Simulation summary

At the LAK level, Hf1 O8 Ta2 W1 (P$\bar{1}$, no. 2) (remark: doubtful: it includes the strain energy of another functional's geometry) shows a formation energy of -2.83 eV/atom.

According to PBE+D3(BJ), niobium at the tungsten position (Nb$_\text{W}$) in S4 Ta1 W1 (P$\bar{6}$m2, no. 187) (substituted fraction x = 1/4) has a unit cell dimension a of 3.250 Å, a c of 12.00 Å, an average distance from the impurity site to the 6 nearest atoms of 2.456 Å and a volume change per atom of 1.099 %.

At the LDA level, the (100) face of C1 Mo1 Ti1 (I$\bar{4}$m2, no. 119) (film 8.5 angstroms in thickness) (remark: doubtful: it includes the strain energy of another functional's geometry) shows a surface energy γ of 2.60 J/m2.

At the GGA-PBEsol level, a (100) film of In2NP (about 8 Å thick (on the ordered crystal's own axes), with Sb for the outermost P) shows a mean nearest-neighbor separation of 2.236 Å, a geometric thickness (center to center of the outermost atoms) of 7.490 Å and a substituent–host NN distance in the slab of 2.759 Å.

According to PBE0, PbSnSe2 (R-3m) (remark: doubtful: the step to a band edge, which was taken from another method's bands, may not hold here) has a calculated occupied-unoccupied gap of 0.114 eV.

According to PW91, rhombohedral antimony (R$\bar{3}$m, no. 166) (remark: doubtful) has a density of states within about 0.2 eV of the Fermi energy of 0.083 states/eV per atom.

At the SevenNet-0 (machine-learned potential) level, ordered Mg$_{0.2}$Zn$_{0.8}$O (Cm, no. 8) shows a compression modulus of 126 GPa.

At the GGA-PBEsol level, the (11$\bar{2}$0) face of C1 Ge1 Si2 (R3m, no. 160) (film 5.3 angstroms in thickness) shows a mean nearest-neighbor separation of 2.001 Å, a distance between the top and bottom atomic planes of the slab of 4.539 Å and a minimum interatomic distance of 1.804 Å.

According to PET-OMAD-S (machine-learned potential), N1 Ru1 W1 (P4/nmm, no. 129) has a formation energy of -0.19 eV/atom.

At the PBE+D3(BJ) level, a two-dimensional structure of Mo1 S3 Se1 W1 (Pm, no. 6) (1 ML) shows a hole effective mass (harmonic mean over directions) of 0.525 m_e.

According to GGA-PBEsol, Cd8 S3 Se1 Te4 (P3m1, no. 156) has a θ$_D$ from elastic constants of 160.2 K.

At the LDA level, the (11$\bar{2}$0) face of As1 Ga1 In1 N1 (P3m1, no. 156) (film 5.7 angstroms in thickness) shows a calculated minimum direct band gap of 0.620 eV.

At the GGA-PBE level, the (100) surface of Al2Ga3P5 (I-4m2) (3.9 Å film) shows a calculated bandgap energy of 2.04 eV.

According to PET-MAD-S 1.6 (machine-learned potential), a neutral niobium-on-tungsten antisite defect (Nb$_\text{W}$) in Nb1 S1 Se3 W1 (P3m1, no. 156) (24 atoms per supercell, pure elements as reference) (remark: doubtful: it includes the strain energy of another functional's geometry) has a formation enthalpy of -1.15 eV.

At the SevenNet-l3i5 (machine-learned potential) level, platinum at the titanium position (Pt$_\text{Ti}$) in H6 Li1 Sr1 Ti1 (F$\bar{4}$3m, no. 216) (substituted fraction x = 1/4) shows a ΔE$_{sub}$ of -1.62 eV.

At the GGA-PBE level, Ag1 Br3 Cl3 In1 Rb2 (Fmm2, no. 42) (remark: doubtful: it includes the strain energy of another functional's geometry) shows an enthalpy of mixing ΔH$_{mix}$ from the Fm$\bar{3}$m end members Rb$_2$AgInBr$_6$ and Rb$_2$AgInCl$_6$ of 4.150 meV/atom.

According to PBE+D3(BJ), a sheet of GaGeTe (R-3m) (1 layer) has a cleaving energy of 0.32 J/m2.

At the PET-OMat-S+D3(BJ) (machine-learned potential) level, a two-dimensional structure of Bi1 Sb1 Se3 (R3m, no. 160) (2-layer-thick film) shows a cleaving energy of 0.37 J/m2.

At the r2SCAN0 level, Mg2 O3 Zn1 (P$\bar{3}$m1, no. 164) shows a calculated widest band gap in the vicinity of the Fermi level of 6.114 eV and a calculated occupied-unoccupied gap of 6.114 eV.

At the SCAN level, nitrogen at the oxygen position (N$_\text{O}$) (site 5 of 5) in silica (SiO$_2$) (C2, no. 5) (12.5% N doping) shows a total spin moment m$_s$ of the cell of 1 Bohr magnetons and a largest local spin magnetic moment μ$_{spin}$ of 0.599 Bohr magnetons.

According to GGA-PBE, a neutral vacant platinum site (Va$_\text{Pt}$) in Pt1 Rb2 S2 (Immm, no. 71) (35-atom supercell) has a mean outward relaxation of the nearest neighbours around the defect of 0.325 Å and a maximum host-atom displacement of 0.378 Å.

At the r²SCAN level, the (11$\bar{2}$0) face of cadmium selenide (CdSe) (P6$_3$/mmc, no. 194) (film 10.2 angstroms in thickness) shows an EA of 4.74 eV. As measured, CdSe (wurtzite, P63mc) has an electron affinity of 4.95 eV (300 K).

At the r²SCAN level, wurtzite magnesium telluride shows a unit cell dimension a of 4.573 Å and a c of 7.452 Å. Experiment gives MgTe (P63mc) a = 4.54, c = 7.395 Å.

According to LDA, Al substituting for Pb in TiPb2S6 (P-3m1) (1 in 8) (remark: doubtful: it includes the strain energy of another functional's geometry) has a ΔE$_{sub}$ of -2.33 eV.

According to BLYP+D3(BJ), selenium at the phosphorus position (Se$_\text{P}$) (site 1 of 3) in As3 Ga2 In4 P3 (P3m1, no. 156) (16.7% Se doping) has a calculated occupied-unoccupied gap of 0.000 eV.

According to GGA-PBE, Sc2AsPO8 (I-4m2) (remark: doubtful) has a CBM effective mass of 0.90 m_e.

At the LDA level, SnSiO4 (C2221) shows a hole effective mass (harmonic mean over directions) of 3.863 m_e.

At the LDA level, Cu1 Mg1 Ni1 Y2 (Cmmm, no. 65) shows a cell volume per atom of 19.4 A^3/atom.

At the GGA-PBEsol level, the (010) face of C3 Nb1 Ta1 Ti1 (Imm2, no. 44) (film 4.4 angstroms in thickness) shows a density of states within about 0.2 eV of the Fermi energy of 0.431 states/eV per atom.

According to GGA-PBE, the (11$\bar{2}$0) face of C3 Ge1 Si3 Sn1 (P3m1, no. 156) (film 5.1 angstroms in thickness) has a density of states within about 0.2 eV of the Fermi energy of 0.248 states/eV per atom.

At the GGA-PBE level, a two-dimensional structure of Au1 I4 Tl1 (P2$_1$/c, no. 14) (2-layer-thick film) shows an EA of 5.51 eV.

According to GGA-PBE, a sheet of FeI2 (P-3m1) (3 layers) (remark: not the ground state) has an E$_{vac}$ − E$_F$ of 4.83 eV.